Computed values

| Compound | Symmetry | System | Method | Remark | Result | expt. |
|---|---|---|---|---|---|---|
| Ag3InGa2S6 | C2/m | - | TASK | doubtful | electron effective mass 0.36 m_e | - |
| rock-salt BaTe | Fm-3m | - | r²SCAN | - | volume 44.0 Å³/atom | volume = 42.62 Å³/atom (diffraction) |
| OsP4 | C2221 | - | LDA+U | - | lowest optical phonon at the zone centre (negative if imaginary) 130.0 cm⁻¹ | - |
| O4 P1 Sb1 | Cmcm, no. 63 | - | PBEsol | without LO-TO splitting | highest zone-center phonon 1033 cm-1 | O4 P1 Sb1 (monoclinic layered, P21/m): highest zone-centre phonon = 1053 cm⁻¹ (powder, 300 K, Raman scattering) |
| Ta2Pb | I4/mmm | -3.6% biaxial strain in the (110) plane | MS2 | - | density of states within about 0.2 eV of the Fermi level 0.390 states/eV per atom; mean Fermi velocity 5.231 10⁵ m/s; energy relative to the unstrained cell 58.80 meV/atom; mean in-plane stress, positive in tension -14.77 GPa | - |
| Ge1 Mo1 Si1 | F222, no. 22 | - | PBEsol+DMFT | - | computed band gap 0.00 eV | - |
| Ag2 Hg1 Se4 Si1 | I-42m, no. 121 | shear strain of +4.5% between the [110] and [001] directions | PBEsol | - | energy relative to the unstrained cell 3.225 meV/atom; shear stress 0.913 GPa | - |
| PtRuAl2 | Fm-3m | - | HSE06 | doubtful: it includes the strain energy of another functional's geometry | formation energy -1.12 eV/atom | - |
| LiRuF6 | R-3 | - | LDA | - | largest spin moment on one atom 2.049 μB | - |
| Al2 As6 Ga1 In3 | Pmm2, no. 25 | - | SOGGA11-X | - | computed smallest direct gap 2.901 eV | - |
| Co4 Ni1 Pd1 Y6 | I4/mmm, no. 139 | ε_[100] = -1.2%, uniaxial | PBEsol | - | volume 18.5 Å³/atom | - |
| Ga5 In1 N1 P1 Sb4 | Pmm2, no. 25 | - | optB88-vdW | - | density of states within about 0.4 eV of the Fermi level 0.085 states/eV per atom | - |
| Nb5TaSn2 | P-4m2 | - | r²SCAN | - | density of states within about 0.2 eV of the Fermi level 1.148 states/eV per atom | - |
| Na2LaScTe4 | P2/m | - | r²SCAN | - | mean electronic relative permittivity 7.016; long-wavelength refractive index (mean over directions) 2.649 | - |
| ordered Hf0.5Ti1.5MoPt | I4mm, no. 107 | ε_biax = +1.2% in the (110) plane | PET-OMat-S (machine-learned potential) | without LO-TO splitting | highest zone-center phonon 272 cm-1 | - |
| As2 Ca2 P1 Sr1 | Amm2, no. 38 | - | r²SCAN+rVV10 | - | formation energy -1.28 eV/atom | - |